Calculated properties

Ti₃AlC₂ (space group P6₃/mmc) | r²SCAN+rVV10 (remark: doubtful: it includes the strain energy of another functional's geometry) | energy of formation -0.93 eV/atom
InBP₂ (space group P4̄m2) | GGA-PBEsol | bulk modulus 101 GPa
CoPtNi2Si4 (space group Pm), -2% uniaxial strain along [001] | GGA-PBEsol | density of states within about 0.2 eV of the Fermi level 0.274 states/eV per atom | energy relative to the unstrained cell 2.891 meV/atom | uniaxial stress, positive in tension -3.607 GPa
Cu2ZnGeSe4 (space group I-4) | GGA-PBEsol | energy of formation -0.34 eV/atom
Cs2AgInCl6 double perovskite (space group Fm-3m) | r²SCAN | energy of formation -1.69 eV/atom
ordered TaTe₁.₅Se₀.₅ (space group P3m1) | optB88-vdW | density of states at the Fermi level 1.046 states/eV per atom
HfV₃O₈ (space group C2/m) | CHGNet 0.3.0 (machine-learned potential) | shear modulus (Hill average) 65.51 GPa | Young's modulus (Hill average) 178.4 GPa | Poisson's ratio (Hill average) 0.362 | longitudinal speed of sound in a polycrystal 7.192 km/s | transverse speed of sound in a polycrystal 3.347 km/s | elastic Debye temperature 506.6 K
CrF₂ (space group P2₁/c), +2.25% [100] uniaxial strain, lateral dimensions fixed | GGA-PBEsol | net moment 1.33 μB/atom
wurtzite InN (space group P63mc) | DFT-LDA | volume 15.3 Å³/atom; vs expt.: volume = 15.39 Å³/atom (diffraction)
hexagonal close-packed Mg, (101̄0) in-plane biaxial strain of +3%, no out-of-plane cell relaxation | r²SCAN | calculated band gap 0.00 eV; vs expt.: unstrained Mg (P63/mmc): band gap = 0 eV (a metal, no gap)
matlockite-type BaFI (space group P4/nmm), [110] axis strained uniaxially by -2.25% | PET-MAD-S 1.6 (machine-learned potential) (remark: doubtful: it relaxed to a cell whose proportions differ from the given one's by over 8%) | volume 29.2 Å³/atom; vs expt.: unstrained BaFI (P4/nmm): volume = 28.74 Å³/atom (diffraction)
In₄BP₃As₂ (space group R3m) | GGA-PBEsol | volume 23.7 Å³/atom